| Formula | Space group | System | Functional | Work function Φ [eV] | expt. |
|---|---|---|---|---|---|
| monoclinic Ir$_{8}$SbAs$_{23}$(010) surface | Pm | - | r2SCAN meta-GGA | 4.95 | - |
| orthorhombic CaCuIn$_{2}$(010) surface | Cmcm | - | DFT (PBEsol) | 3.04 | - |
| B2 NiAl(110) surface | Pm$\bar{3}$m | no spin | r2SCAN meta-GGA | 4.84 | work function = 4.81 eV (CsCl structure (B2), (110) face, photoemission low-energy cutoff) |
| cubic AcSb(100) surface | Fm$\bar{3}$m | - | r²SCAN+rVV10 | 3.81 | - |
| L12 Pt3Ag | Pm-3m | (111) surface | r²SCAN+rVV10 | 5.41 | - |
| orthorhombic Hf$_{3}$Ni$_{2}$Si$_{3}$(131) surface | Cmcm | no spin | DFT-LDA | 4.58 | - |
| orthorhombic ErPtSi(301) surface | Pnma | - | r2SCAN meta-GGA | 3.84 | - |
| monoclinic Y$_{2}$RhZn(20$\bar{1}$) surface | P2$_{1}$/m | - | r2SCAN meta-GGA | 3.15 | - |
| hexagonal Sc$_{2}$SbTe(10$\bar{1}$2) surface | P6$_{3}$/mmc | - | r2SCAN meta-GGA | 2.95 | - |
| SrPd3Bi2 | C2/m | (20-1) surface | r2SCAN meta-GGA | 2.88 | - |
| rock-salt ZrB | Fm-3m | (311) surface | r2SCAN meta-GGA | 2.83 | ZrB (Fm-3m): work function = 4.48 eV |
| ErTl7 | P4/mmm | (001) surface | r²SCAN+rVV10 | 3.62 | - |
| delta-TaN | Fm-3m | (100) surface | r2SCAN meta-GGA | 2.86 | TaN (phase not stated): work function = 4.3 eV (film, approximate, gate metal) |
| monoclinic CuGeSiP$_{3}$(010) surface | Cm | - | DFT-LDA | 5.31 | - |
| hexagonal GdNi$_{5}$(30$\bar{3}$1) surface | P6/mmm | - | r2SCAN meta-GGA | 3.93 | - |
| monoclinic Ag$_{8}$Zn$_{2}$Ga(40$\bar{3}$) surface | C2/m | - | r2SCAN meta-GGA | 4.27 | - |
| Ta2Mo | I4/mmm | (110) surface | r2SCAN meta-GGA | 4.72 | - |
| orthorhombic Ca$_{2}$InN(021) surface | Cmcm | - | DFT-LDA | 2.79 | - |
| D019 WIr$_{3}$(0001) surface | - | - | r2SCAN meta-GGA | 5.43 | - |
| tetragonal ThGa$_{2}$(110) surface | I4$_{1}$/amd | - | DFT (PBEsol) | 3.86 | - |
| cubic La$_{5}$Ru$_{3}$Ga$_{2}$(110) surface | I2$_{1}$3 | - | r2SCAN meta-GGA | 2.57 | - |
| Nb3Pd | Pm-3n | (310) surface | r2SCAN meta-GGA | 4.01 | - |
| eta2-CuAl(201) surface | - | - | r²SCAN+rVV10 | 4.35 | - |
| rhombohedral Sc$_{2}$C(10$\bar{1}$7) surface | R$\bar{3}$m | - | r2SCAN meta-GGA | 3.14 | - |
| monoclinic As$_{2}$TeS$_{6}$(401) surface | C2/m | - | r²SCAN+D4 | 5.00 | - |
| trigonal NiAuBi$_{2}$(01$\bar{1}$1) surface | P$\bar{3}$m1 | no spin | r2SCAN meta-GGA | 4.40 | - |
| tetragonal Ta$_{3}$B$_{2}$(310) surface | P4/mbm | - | DFT (PBEsol) | 4.33 | - |
| orthorhombic Mn$_{3}$Pd$_{7}$(100) surface | Cmmm | - | r2SCAN meta-GGA | 4.54 | - |
| orthorhombic GdHg$_{5}$(001) surface | Cmmm | - | r2SCAN meta-GGA | 3.54 | - |
| hexagonal TcRu$_{3}$(0001) surface | P6$_{3}$/mmc | - | r2SCAN meta-GGA | 4.82 | - |
| niccolite (NiAs) | - | (10$\bar{1}$0) facet, no spin | r²SCAN+rVV10 | 4.98 | - |
| monoclinic Gd$_{2}$Os(010) surface | P2$_{1}$/m | - | r²SCAN+rVV10 | 3.01 | - |